SevenNet-l3i5 (machine-learned potential) run on V5Cu [P4/mmm] finished: G_VRH = 44.73 GPa, Hill Young's modulus E_H = 122.0 GPa, elastic modulus C11 = 210.2 GPa, elastic modulus C12 = 129.8 GPa, elastic modulus C13 = 115.2 GPa, elastic modulus C33 = 199.9 GPa
r2SCAN run on orthorhombic PdCu4 [Immm, #71] finished: bulk elastic modulus = 167 GPa
AM05 run on monoclinic HfWO5 [C2/m, #12], -0.5% axial strain in the [001] direction finished: calculated band gap E_g = 1.74 eV
RPA@r2SCAN run on HfPtO4 [Cmmm], started as P2/m finished: energy relative to the I41md phase = -18.08 meV per atom
HSE06 run on Fr9Bi2Sb [Immm], -2.25% biaxial strain in the (010) plane, other dimensions held finished: calculated smallest direct gap = 0.604 eV, ΔE vs. the undeformed cell = 3.606 meV per atom, avg. in-plane stress (+ = tension) = -0.502 GPa
SCAN run on tetragonal MgLi2SiSe4 [I-42m, #121] finished: volume per atom = 23.4 Å^3/atom
PBEsol run on TiTaIrRu5 [Pmm2] finished: DOS within ~0.2 eV of E_F = 1.136 states/eV per atom, G_VRH = 136.8 GPa, Hill Young's modulus E_H = 355.7 GPa, ν_H = 0.300, longitudinal wave velocity of the polycrystalline aggregate = 5.931 km/s, shear sound speed (polycrystalline) = 3.168 km/s
r2SCAN run on trigonal ScTlS2O8 [P-3m1, #164] (remark: doubtful) finished: m_e* = 1.27 m0
PBEsol run on orthorhombic Cu2CdSiS2Se2 [Fmm2, #42] finished: m_e* = 0.13 m0
r2SCAN+rVV10 run on tetragonal CdRuNi2C [P4/mmm, #123], +4.5% axial strain in the [100] direction finished: volume per atom = 12.1 Å^3/atom
r2SCAN run on orthorhombic Cu2Ga4AsPSe4 [C222, #21] finished: hole effective mass (harmonic mean over directions) = 0.179 m0
HSE06 run on monoclinic Sr2Ni6Sn [C2/m, #12], -0.5% axial strain in the [100] direction finished: calculated band gap E_g = 0.00 eV
MACE-MPA-0 (machine-learned potential) run on rhombohedral SrTaSb2 [R-3m, #166] finished: bulk elastic modulus = 55 GPa
LDA run on Ti5VC6 [C2/m] (remark: doubtful: it includes the strain energy of another functional's geometry) finished: enthalpy of formation = -0.92 eV atom⁻¹
r2SCAN run on orthorhombic Sn4C3O [Cmmm, #65] finished: DOS within ~0.2 eV of E_F = 0.189 states/eV per atom
PET-MAD-S 1.6 (machine-learned potential) run on tetragonal triuranium silicide, (100) in-plane biaxial strain of +3.6% finished: volume per atom = 19.7 Å^3/atom [measured: unstrained U3Si (I4/mcm): volume = 19.77 Å³/atom (diffraction)]
BEEF-vdW run on CuGaOTe [P4/nmm] finished: volume per atom = 18.1 Å^3/atom
MS2 run on tetragonal LaNiSb2 [P4/nmm, #129] finished: DOS within ~0.2 eV of E_F = 0.590 states/eV per atom
PET-OMat-S (machine-learned potential) run on rhombohedral CoNiGe2Si2 [R3m, #160], (0001) in-plane biaxial strain of +2% finished: volume per atom = 14.4 Å^3/atom
HSE06 run on TiV2N [P4/nmm] finished: volume per atom = 11.4 Å^3/atom
SevenNet-0 (machine-learned potential) run on cubic NdCuO3 [Pm-3m, #221] finished: G_VRH = 82.31 GPa, Hill Young's modulus E_H = 215.7 GPa, elastic modulus C11 = 313.8 GPa, elastic modulus C12 = 127.7 GPa, elastic modulus C44 = 75.83 GPa, ν_H = 0.310
r2SCAN+D3(BJ) run on monoclinic C26H16O2 [P2_1/c, #14], (010) in-plane biaxial strain of +1% finished: m_e* = 1.56 m0
SevenNet-l3i5 (machine-learned potential) run on trigonal CoBi2O6 [P-31m, #162] finished: bulk elastic modulus = 89 GPa
PBEsol run on orthorhombic TiPd3 [Pmmn, #59] finished: enthalpy of formation = -0.65 eV atom⁻¹ [measured: TiPd3 (P63/mmc): formation enthalpy = -260 kJ/mol (powder, direct synthesis calorimetry)]
r2SCAN+rVV10 run on tetragonal Ir8Cu [I4/mmm, #139] finished: DOS within ~0.2 eV of E_F = 1.050 states/eV per atom
r2SCAN+D3(BJ) run on V3Te4Se2 [P3m1] finished: volume per atom = 24.6 Å^3/atom
PBEsol run on tetragonal Mn3Pt [P-4m2, #115] finished: DOS within ~0.4 eV of E_F = 1.083 states/eV per atom, largest single-site spin moment (m_max) = 2.582 μ_B [measured: Mn3Pt (Pm-3m): ordered moment = 3 μB (for Mn, 77 K, neutron powder diffraction)]
r2SCAN+D3(BJ)-ATM run on CS2 [Pnma], at 2 GPa finished: calculated smallest direct gap = 2.809 eV
PET-OMat-S (machine-learned potential) run on orthorhombic ordered GeSe0.8Te0.2 [Immm, #71] finished: enthalpy of formation = -0.17 eV atom⁻¹
HSE06 run on orthorhombic NaB6C [Amm2, #38], (001) in-plane biaxial strain of +1% finished: maximum first-shell B–neighbour separation r_max = 1.909 Å, lattice strain Δd/d_0 of the (001) planes = -0.257 %
PBEsol run on tetragonal Sr2Zn3Al5 [P-4m2, #115] finished: enthalpy of formation = -0.25 eV atom⁻¹
r2SCAN run on monoclinic Fe3In4 [C2/m, #12], at 4 GPa finished: magnetic moment per atom = 0.00 μ_B/atom